Ta$_3$Au$_2$(001) [I4/mmm], 7.6 Å thick by DFT-PBEsol => E$_{vac}$ − E$_F$ 4.89 eV
Ca$_2$MnBr$_6$, ultrathin sheet by DFT-PBEsol => VBM depth below vacuum 6.13 eV
Y$_3$ZnGa$_2$ [P$\bar{3}$m1], neutral Y antisite on the Zn site ($\mathrm{Y_{Zn}}$), 36-atom simulation cell, with respect to the elemental phases by DFT-r2SCAN => defect formation enthalpy ΔH$_f$ 1.63 eV
MgZr$_2$Mo [P4/mmm], neutral Mg vacancy ($\mathrm{V_{Mg}}$), 32 atoms per supercell by DFT-r2SCAN => mean outward displacement of first-shell atoms from the defect site 0.006 Å, maximum host-atom displacement 0.090 Å
TiPd2Zn [I4/mmm] by vdW-DF-C09 (remark: doubtful: the average over energy may be far from the value at the Fermi level itself, and can even change the other way) => density of electronic states g(E) within roughly 0.4 eV on either side of the Fermi level 0.732 states/eV per atom
CaVGe$_3$(10$\bar{1}$0) [P6$_3$/mmc], 10.6 Å thick by DFT-HSE06 => density of electronic states g(E) within roughly 0.2 eV on either side of the Fermi level 0.211 states/eV per atom
CrMn$_2$Ga [P4/mmm] by DFT-r2SCAN (remark: doubtful) => formation enthalpy -0.12 eV atom⁻¹
ZrSn3Se8 [P2/m] by r2SCAN+D3(BJ) => lattice constant a 6.244 Å, cell parameter along the b axis 7.646 Å, lattice constant c 6.629 Å, ρ 5.662 g/cc, mean nearest-neighbour distance 2.704 Å, β (conventional cell) 90.36 deg
KNaCdSnS4 [I-4], (100) surface, 10.5 Å film by SCAN+rVV10 => CBM depth below vacuum 3.95 eV
HP3-SiS$_2$, Ge replacing Si ($\mathrm{Ge_{Si}}$), 1-in-16 replacement by DFT-HSE06 => lattice constant a 5.602 Å, lattice constant c 8.692 Å, mean distance between the dopant and its 4 nearest neighbours 2.225 Å, relative variation of the volume per atom 0.568 %
CdCrF6 [R-3] by DFT-r2SCAN => lattice constant a 5.120 Å, lattice constant c 14.08 Å [experiment: a = 5.14, c = 14.075 Å]
Pt$_2$PdSe$_6$ [P$\bar{3}$1m], ultrathin sheet, 1L by HSE06+D3(BJ) (remark: doubtful: it includes the strain energy of another functional's geometry) => formation enthalpy -0.21 eV atom⁻¹
Pb8S3Se4Te [P4/mmm], Cl substituting for Se (site 2 of 2), 1 in 8 by DFT-HSE06 => theoretical largest eigenvalue gap in the neighborhood of the Fermi level 0.282 eV, theoretical HOMO-LUMO gap 0.000 eV
CoCuIn$_2$ [P6/mmm], Al replacing In ($\mathrm{Al_{In}}$) (next to 3 Co, 3 Cu and 3 In), 1-in-18 replacement by PBEsol+DMFT => long-time d-shell moment in the paramagnet (maximum over sites) 0.810 Bohr magnetons, max. instantaneous d moment 1.560 Bohr magnetons
PdPtGe [P63mc] by DFT-r2SCAN => formation enthalpy -0.48 eV atom⁻¹
tetragonal PrCu₂Si₂ [I4/mmm, No. 139], (100)-oriented surface, slab thickness = 4.0 Å by DFT-PBEsol => density of electronic states g(E) within roughly 0.2 eV on either side of the Fermi level 2.036 states/eV per atom, spin polarisation near the Fermi level 81.34 %, highest spin magnetic moment among all atomic sites 2.082 Bohr magnetons